First-principles data

r2SCAN+D3(BJ) gives monoclinic SrMg2In3Pd2 (#8) an electronic density of states near the Fermi level (within about 0.4 eV) of 0.411 states/eV per atom and an E_mix (ref. SrMg5Pd2 and SrIn5Pd2, both Immm) of -72.91 meV per atom.
DFT-r2SCAN predicts that Hf2PbC MAX phase has a length of lattice vector a of 3.370 angstrom, a lattice parameter c of 14.59 angstrom, a calculated density of 13.33 g/cm^3, a mean nearest-neighbor separation of 2.495 angstrom, a shortest C–X distance (X in the first shell) of 2.282 angstrom and a longest C–neighbour distance in the first coordination sphere of 2.282 angstrom. In experiments on Hf2PbC (P63/mmc), a = 3.358 Å (powder).
DFT-HSE06 gives tetragonal Hf4W (#87) a calculated band gap E_g of 0.00 eV.
DFT-r2SCAN gives Mg2GaSi (C2) a volume per atom of 19.2 A^3/atom.
revTPSS gives rhombohedral SrNiZnGa (#160) an electronic density of states near the Fermi level (within about 0.2 eV) of 0.558 states/eV per atom and a Fermi velocity averaged over the Fermi surface of 4.466 10⁵ m/s.
DFT-PBEsol predicts that trigonal La2O2Se (#164) (at 1 GPa) (remark: without LO-TO splitting) has a highest-frequency Γ mode without LO–TO splitting of 389 cm^-1.
r2SCAN+D3(BJ)-ATM gives ZrIrPdAl (F-43m) an enthalpy of formation of -0.91 eV/atom.
DFT-r2SCAN predicts that rhombohedral Ta2W4Mo (#166) (-0.8% uniaxial strain along [0001]) has a length of lattice vector a of 4.519 angstrom, a lattice parameter c of 19.38 angstrom, a calculated density of 17.35 g/cm^3, a mean nearest-neighbor separation of 2.724 angstrom, a shortest Mo–X distance (X in the first shell) of 2.738 angstrom and a longest Mo–neighbour distance in the first coordination sphere of 2.764 angstrom.
DFT (LDA) gives monoclinic InAlSe3 (#9) (remark: doubtful: it includes the strain energy of another functional's geometry) an enthalpy of formation of -0.63 eV/atom.
revTPSS gives TiTa2W (P4/mmm) (on the lattice of TiTa2Cr) an electronic density of states near the Fermi level (within about 0.2 eV) of 1.287 states/eV per atom and a Fermi velocity averaged over the Fermi surface of 4.292 10⁵ m/s.
DFT-r2SCAN gives α-V2O5 (Pmmn) (+4.5% uniaxial strain along [010], other dimensions held) an energy relative to the unstrained structure of 15.62 meV per atom and a uniaxial tensile stress (negative in compression) of 8.476 GPa.
DFT-HSE06 gives triclinic LiSn2Cl5 (#1) an enthalpy of formation of -1.23 eV/atom.
DFT-r2SCAN gives monoclinic GaAl2N2P (#4) a mean distance d_avg of the 4 nearest atoms from the P site of 2.332 angstrom.
SCAN predicts that MnPt2 (Immm) (remark: not the ground state; doubtful: it includes the strain energy of another functional's geometry) has an enthalpy of formation of -0.47 eV/atom.
TASK predicts that monoclinic AlGa2P2Sb (#8) has a calculated minimum direct band gap of 1.655 eV.
PET-OMAD-S (machine-learned potential) predicts that Sn3As2SeS5 (P1) has a volume per atom of 24.9 A^3/atom.
DFT-r2SCAN predicts that rhombohedral LiBiS2 (#166) (-1.5% biaxial strain in the (0001) plane) has an energy relative to the unstrained structure of 3.830 meV per atom and a half-trace of the in-plane stress tensor (compression negative) of -1.802 GPa.
MACE-MPA-0 (machine-learned potential) predicts that rock-salt ScSe (+1% biaxial strain in the (001) plane) (remark: without LO-TO splitting) has a highest-frequency Γ mode without LO–TO splitting of 195 cm^-1.
DFT-PBEsol gives zinc-blende ZnS (F-43m) (-1% biaxial strain in the (111) plane) (remark: without LO-TO splitting) a highest-frequency Γ mode without LO–TO splitting of 287 cm^-1. Experiment gives unstrained ZnS (F-43m) a highest zone-centre phonon of 277 cm⁻¹ (Raman scattering at room temperature).
DFT-r2SCAN gives trigonal MgZn3O4 (#156) (+1.5% uniaxial strain along [0001]) a length of lattice vector a of 3.234 angstrom, a lattice parameter c of 10.52 angstrom, a calculated density of 4.955 g/cm^3, a mean nearest-neighbor separation of 1.975 angstrom, a shortest Mg–X distance (X in the first shell) of 1.962 angstrom and a longest Mg–neighbour distance in the first coordination sphere of 1.984 angstrom.
GLLB-SC predicts that tetragonal BaYSe2F (#123) has an electron effective mass m* of 0.37 m_e.
DFT-HSE06 gives orthorhombic YAl (#63) (remark: doubtful: it relaxed to a cell whose proportions differ from the given one's by over 8%) a volume per atom of 25.0 A^3/atom.
DFT-r2SCAN predicts that triclinic Ag4Al4S5O3 (#1) has a hole effective mass (harmonic mean over directions) of 1.051 m_e, a largest normal-mode wavenumber at the simulation cell's Brillouin-zone center of 854.6 cm^-1 and an E_mix (ref. AgAlO2 and AgAlS2, both Pna21) of 24.11 meV per atom.
DFT-PBEsol predicts that rhombohedral AuAlS2 (#166) has a volume per atom of 19.1 A^3/atom.
PET-MAD-S 1.6 (machine-learned potential) gives trigonal TiV3In2C2 (#156) a Hill shear modulus of 88.35 GPa, an E_VRH of 216.8 GPa, a c11 of 248.9 GPa, a c12 of 76.91 GPa, a c13 of 75.97 GPa and a c33 of 236.8 GPa.
DFT-PBEsol gives Hf2Nb5VS12 (P1) a polycrystalline transverse sound velocity of 2.920 km s⁻¹ and an elastic-constant Debye temperature T_D of 354.3 K.
WC predicts that 2H delafossite AgAlO2 has a calculated band gap E_g of 1.52 eV. In experiments on AgAlO2 (orthorhombic β, Pna21), the band gap is 2.95 eV.
DFT-PBEsol predicts that orthorhombic KCN (#59) has a lowest q = 0 optical phonon frequency ν_opt (minus sign if imaginary) of 55.40 cm^-1, a relative permittivity ε_r (electronic contribution, averaged over directions) of 2.114 and an isotropically averaged refractive index n(λ → ∞) of 1.454. Experimentally, KCN (Fm-3m) has a refractive index of 1.41 (single crystal, at 589 nm, 298 K).
PET-MAD-S 1.6 (machine-learned potential) gives trigonal Ta2HfSi2C5 (#156) a volume per atom of 12.9 A^3/atom.
OFR2 predicts that rhombohedral Ni2PdPt3Sb6 (#148) has an electronic density of states near the Fermi level (within about 0.4 eV) of 0.518 states/eV per atom and an E_mix (ref. NiPtSb2 and PdPtSb2, both P-3m1) of 10.04 meV per atom.
DFT-PBEsol predicts that orthorhombic PdAgO2 (#47) (+2% biaxial strain in the (001) plane, other dimensions held) has an electronic density of states near the Fermi level (within about 0.2 eV) of 0.427 states/eV per atom, a Fermi velocity averaged over the Fermi surface of 3.294 10⁵ m/s, an energy relative to the unstrained structure of 8.746 meV per atom and a half-trace of the in-plane stress tensor (compression negative) of 4.975 GPa.
PET-OMat-S+D3(BJ) (machine-learned potential) predicts that Hf2SnSSe5 (Cm) has a Hill shear modulus of 20.47 GPa, an E_VRH of 51.22 GPa and a polycrystalline Poisson's ratio ν (Hill average) of 0.251.